C12H18S6 (R-3): calculated and measured properties

Volume: experiment: 10.79 Å³/atom (120 K, diffraction) | calculated: r²SCAN+rVV10 10.38 Å³/atom